| formula | symmetry | case | functional | remark | result | measured |
|---|---|---|---|---|---|---|
| ordered CdS0.4Se0.6 | I-4m2, No. 119 | - | PBE | - | formation enthalpy -0.6 eV per atom | - |
| SnCdSSe | - | nanosheet, on the lattice of SnGeSSe | PBE | doubtful | CBM depth below vacuum 3.9 eV | - |
| Rb2Cu2Cl3Br3 | Cm | - | LDA | doubtful | lowest q = 0 optical phonon frequency ν_opt (minus sign if imaginary) 46.76 cm⁻¹ | - |
| BeY2As2Te | P-6m2, No. 187 | - | r²SCAN | - | computed direct band gap 1.914 eV | - |
| Na3Cr4O8 | Pmmn | - | r²SCAN | - | maximum site-projected spin moment 2.750 μ_B | - |
| Ba2TiCrO6 | P4/mmm, No. 123 | - | SevenNet-l3i5 (machine-learned potential) | - | lowest q = 0 optical phonon frequency ν_opt (minus sign if imaginary) -194.1 cm⁻¹ | - |
| NbW3Se5Te3 | Cm, No. 8 | +1% biaxial strain in the (100) plane | PBE+D3(BJ) | - | largest Te–ligand distance in the first coordination shell 2.726 angstrom; lattice strain Δd/d0 of the (100) planes -0.552 % | - |
| ordered Cd0.5Hg0.5Se | P3m1, No. 156 | -4.5% biaxial strain in the (11-20) plane | PBEsol | - | mean atomic volume 28 Å3/atom | - |
| Cd3Ga5 | Pmm2, No. 25 | - | PBEsol | - | mean atomic volume 19 Å3/atom | - |
| tungstia | Cmcm, No. 63 | +4.5% shear strain between [001] and [100] | HSE06@PBE | - | computed direct band gap 3.003 eV | unstrained WO3 (P21/c): smallest direct gap 3.5 eV (direct optical gap, photoelectrochemical) |
| ordered In0.25Ga0.75Te0.5Se0.5 | P3m1, No. 156 | +2% uniaxial strain along [0001], other dimensions held | PBE+D3(BJ) | without LO-TO splitting | top zone-centre optical mode 279 cm⁻¹ | - |
| Li6MgI8 | Fm-3m, No. 225 | - | HSE06@PBE | - | computed Eg 4.4 eV | - |
| IrCoAl2 | Fm-3m | -1% uniaxial strain along [111] | MACE-MPA-0 (machine-learned potential) | - | energy difference ΔE with respect to the unstrained lattice 1.352 meV per atom; uniaxial stress (tension positive) -3.429 GPa | - |
| Sr3ZrTi2O9 | P-3m1, No. 164 | - | SevenNet-0 (machine-learned potential) | without LO-TO splitting | top zone-centre optical mode 819 cm⁻¹ | - |
| Cu2NiAg | R3m, No. 160 | - | EAM (force field) | - | bulk modulus 117 GPa | - |
| Pt2Ga3 | P-3m1, No. 164 | - | PBEsol+SOC | - | average DOS within approximately ±0.2 eV of the Fermi level 0.228 states/eV per atom | - |
| Hf2SiN4 | Fd-3m, No. 227 | - | r²SCAN | - | crystallographic density Dx 9.135 g cm⁻³; mean NN distance 1.927 angstrom; cell parameter a 8.624 angstrom; mean bond length between the Hf site and its 6 nearest neighbours 2.180 angstrom | - |
| SnHfSi2O8 | Pmmm, No. 47 | on the lattice of SnGeSi2O8 | PBE | - | computed direct band gap 1.959 eV | - |
| Ga2TeSe | P-3m1 | -3.6% uniaxial strain along [0001] | PBE+D3(BJ) | without LO-TO splitting | top zone-centre optical mode 297 cm⁻¹ | - |
| Ni3Sn2Bi2 | Cm, No. 8 | -3% biaxial strain in the (010) plane | MACE-MPA-0 (machine-learned potential) | - | mean atomic volume 19 Å3/atom | - |
| ordered Hg0.25Zn0.75S0.5Te0.5 | P3m1, No. 156 | -1% biaxial strain in the (0001) plane | PET-MAD-S 1.6 (machine-learned potential) | - | mean atomic volume 25 Å3/atom | - |
| BiSbSeTe2 | - | sheet | optB86b-vdW | doubtful | CBM depth below vacuum 4.7 eV | - |
| Ti2FeRh5B2 | P4/mbm | - | PBE | - | total magnetic moment per atom 0.4 μB/atom | saturation moment per atom 0.23 μB (5 K, at 7 T) |
| alpha-PbO2-type titanium(IV) oxide | - | -1% uniaxial strain along [010] | r²SCAN | - | computed Eg 3.0 eV | TiO2 (Pbcn): band gap 3.18 eV (powder, nanostructure, valence-loss EELS and UV-VIS diffuse reflectance) |
| rubidium chloride | Fm-3m, No. 225 | on the lattice of KCl | r²SCAN | - | mean NN distance 3.145 angstrom; mean bond length between the Rb site and its 6 nearest neighbours 3.145 angstrom | - |
| InGaAlSb3 | P3m1, No. 156 | - | PET-MAD-S 1.6 (machine-learned potential) | - | bulk modulus 47 GPa | - |
| Bi2Ru2O7 | Fd-3m | - | r²SCAN | - | mean atomic volume 12 Å3/atom | - |
| LaMg2 | P63/mmc, No. 194 | on the lattice of CaMg2 | PBEsol+D3(BJ)+U | - | computed Eg 0.0 eV | unstrained LaMg2 (C15, Fd-3m): band gap 0 eV (a metal, no gap) |
| In2GaPSb2 | Imm2, No. 44 | - | PBE | doubtful | Debye temperature from elastic constants 230.0 K | - |
| SnC3O8 | P3m1, No. 156 | - | revPBE+D3(BJ) | - | computed direct band gap 1.210 eV | - |
| β-trisilicon tetranitride | - | - | revPBE+D3(BJ) | - | computed direct band gap 4.572 eV | Si3N4 (c (cubic), Fd-3m): band gap 4.8 eV |
| Fe8Co3Si5 | Pm-3m, No. 221 | - | PBE | - | total magnetic moment per atom 0.8 μB/atom | - |